First-principles data

r2SCAN run on ScOs2B3 (Cmcm) finished: energy of formation = -0.57 eV/atom
r2SCAN run on Co2P (Fm-3m) finished: volume = 11.1 Å³/atom; vs lab value: Co2P (Pnma): volume = 10.92 Å³/atom (diffraction)
r2SCAN run on K2InH2(BH4) (P21/c) finished: density = 2.07 g/cm³, energy above competing phases = 29 meV/atom, cohesive energy = 2.77 eV/atom
r2SCAN run on Ge4 Mn3 Ru1 Y2 (P-4m2) finished: net moment = 0.31 μB/atom
r2SCAN run on Cr2 H5 K1 (Imm2) finished: energy of formation = 0.18 eV/atom
r2SCAN run on Fe2 Pa3 (R-3) finished: density = 14.12 g/cm³, cohesive energy = 5.64 eV/atom, states at Fermi level = 1.122 per eV per atom
r2SCAN run on Cu1 Li1 Mg1 (I4mm), element: H finished: mean binding energy of H in the voids = 0.45 eV per atom, swelling on filling with H = 7.1 %, H atoms taken up per formula unit = 1, energy above rivals once filled with H = 175 meV per atom, size of the change of volume for each H atom added = 3.3 Å³
r2SCAN+U run on Cr1 O8 P2 Th1 (P-1) finished: volume = 11.7 Å³/atom
r2SCAN+U run on Fe5 Na1 O8 (R3m) finished: energy of formation = -1.70 eV/atom
PBE run on O4 S4 Si2 Zr5 (I4/mmm) finished: density = 5.31 g/cm³, energy above competing phases = 36 meV/atom, cohesive energy = 6.47 eV/atom, states at Fermi level = 0.08 per eV per atom
r2SCAN+U run on Ba2 Gd1 Ni1 O6 (Fm-3m) finished: net moment = 0.10 μB/atom
r2SCAN+D4 run on Bi1 F9 Xe1 (P-1) finished: volume = 15.6 Å³/atom
r2SCAN+U run on Rb3Mn2Cl7 (I4/mmm) finished: largest atomic moment = 4.45 μB, magnetisation = 0.00 T, lead of parallel spins over the best other order = -32 meV per magnetic atom; vs lab value: ordered moment = 4.3 μB (Sr3Ti2O7 type, for Mn, along c, precipitated from solution, neutron diffraction)
r2SCAN run on In2 Si1 Te5 (Imm2) finished: volume = 35.5 Å³/atom
mBJ run on KVN2 (P4/nmm) finished: calculated excess of the least direct gap over the band gap in mBJ = 0.00 eV
r2SCAN run on Co1 Ni2 Se4 (C2/m) finished: density = 6.99 g/cm³, energy above competing phases = 69 meV/atom, cohesive energy = 3.76 eV/atom, states at Fermi level = 0.37 per eV per atom